Simulation summary

PBEsol run on VW2TaS8 (P3m1), neutral O interstitial, 36-atom cell, from the pure elements (remark: doubtful: it includes the strain energy of another functional's geometry) finished: formation enthalpy = 0.27 eV
PBEsol run on Fe10Co12AlIn (C2/m) finished: formation enthalpy = -0.05 eV/atom
r²SCAN run on ThCr2Si2-type BaRh2As2 finished: cell length a = 4.053 Å, unit-cell edge length c = 13.03 Å, ρ = 7.646 g/cc, ⟨dNN⟩ = 2.644 Å, shortest nearest-neighbor distance = 2.447 Å [lab value: a = 4.053, c = 12.77 Å (tetragonal ThCr2Si2 type, single crystal X-ray diffraction)]
HSE06+D3(BJ) run on TiSe2 (R-3m), 2D sheet, 1 layer (remark: doubtful: it includes the strain energy of another functional's geometry) finished: formation enthalpy = -1.11 eV/atom
PBEsol run on Fe2Pt2PdNi (Cm) finished: cell length a = 8.227 Å, b = 3.798 Å, unit-cell edge length c = 5.271 Å, ρ = 14.00 g/cc, ⟨dNN⟩ = 2.610 Å, β (conventional cell) = 106.2 °
PET-OMat-S (machine-learned potential) run on BeZnSe2 (P-4m2), point defect I_Se, 1 in 16 finished: substitution energy = 1.74 eV
r2SCAN+D4 run on K2SiH6 (P-3m1), (11-20) surface, 7.9 Å film finished: electron affinity (EA) = 2.11 eV
PET-OMat-S (machine-learned potential) run on perovskite MnTiO3, (0 0 1) surface, 10.2 Å film (remark: not the ground state) finished: E_surf = 0.81 J m⁻²
PBEsol run on Ag2SbAlS4 (P1), neutral Sb vacancy, 32-atom cell finished: avg. 1NN radial relaxation around the defect (+ outward, − inward) = -0.104 Å, largest displacement of a host atom = 1.007 Å
PBEsol run on IrGe4 (P3121), Zn substituting for Ge (site 2 of 3), 1 in 24 finished: density of states within about 0.4 eV of the Fermi energy = 0.295 states/eV per atom
HSE06 run on ZrRu6P4 (P-6m2), neutral P-on-Ru antisite (4-fold site), 33-atom cell, from the pure elements (remark: doubtful: it includes the strain energy of another functional's geometry) finished: formation enthalpy = 3.14 eV
r²SCAN run on RhPdNiAl (F-43m), point defect Ni_Pd^×, 32-atom cell finished: avg. 1NN radial relaxation around the defect (+ outward, − inward) = -0.079 Å, largest displacement of a host atom = 0.090 Å